{"compound": "Y2ZnIn", "space_group": "Fm-3m", "method": "r2SCAN+SOC", "computed bandgap [eV]": 0.00}
{"compound": "MgAlGaO4", "space_group": "Imma, No. 74", "method": "DD-RSH-CAM", "computed bandgap [eV]": 7.66}
{"compound": "Rh4NiZn", "space_group": "C2/m", "method": "vdW-DF3-opt2", "computed bandgap [eV]": 0.00}
{"compound": "M-YTaO4", "space_group": "C2/c", "system": "(110) surface, 4.7 Å film", "lab value": "bulk YTaO4 (C2/c): band gap 5.0 eV (transmittance)", "method": "HSEsol", "computed bandgap [eV]": 5.86}
{"compound": "LiCaCoH6", "space_group": "F-43m", "system": "(110) surface, 9.4 Å film", "method": "GGA-PBEsol", "computed bandgap [eV]": 1.80}
{"compound": "UBi2O6", "space_group": "P-3m1, No. 164", "system": "(11-20) slab, t_film = 3.9 Å", "method": "r2SCAN+D4", "computed bandgap [eV]": 2.45}
{"compound": "CoPdNi2", "space_group": "I-4m2, No. 119", "method": "HISS", "computed bandgap [eV]": 0.00}
{"compound": "NaPoSe2", "space_group": "I41/amd, No. 141", "method": "HSE06 hybrid DFT", "computed bandgap [eV]": 0.00}
{"compound": "TiTa2Mo5", "space_group": "I4/mmm, No. 139", "method": "r2SCAN meta-GGA", "computed bandgap [eV]": 0.00}
{"compound": "Ba6Sn3AlIn2", "space_group": "Cm", "method": "r2SCAN meta-GGA", "computed bandgap [eV]": 0.00}
{"compound": "InGa3Al2N6", "space_group": "C2, No. 5", "system": "(100) slab, t_film = 9.6 Å", "method": "optPBE-vdW", "computed bandgap [eV]": 1.47}
{"compound": "SrNi2Ge2", "space_group": "I4/mmm, No. 139", "system": "(101) slab, t_film = 7.6 Å", "lab value": "bulk SrNi2Ge2 (ThCr2Si2 type, I4/mmm): band gap 0 eV (a metal, no gap)", "method": "GGA-PBEsol", "computed bandgap [eV]": 0.00}
{"compound": "PtCu2Al2", "space_group": "P3m1, No. 156", "method": "r2SCAN-L", "computed bandgap [eV]": 0.00}
{"compound": "Ca3Cu2Al7", "space_group": "C2/m, No. 12", "system": "(100) slab, t_film = 13.5 Å", "method": "HSE06 hybrid DFT", "computed bandgap [eV]": 0.00}
{"compound": "Zr2SSeTe2", "space_group": "Pm", "system": "sheet, 3 layers", "method": "HSE06+D3(BJ)", "remark": "doubtful", "computed bandgap [eV]": 0.29}
{"compound": "Au4Cu5Zn", "space_group": "C2/m, No. 12", "system": "(100) slab, t_film = 13.4 Å", "method": "HSEsol", "computed bandgap [eV]": 0.00}